{"formula": "PbS", "sg": "P6_3/mmc", "expt.": "PbS (Fm-3m): volume = 26.15 Å³/atom (diffraction)", "xc": "MACE-MPA-0 (machine-learned potential)", "average volume per atom [A^3/atom]": 28}
{"formula": "Y4Sc3GaC4O4", "sg": "Pm", "xc": "GGA-PBEsol", "average volume per atom [A^3/atom]": 15}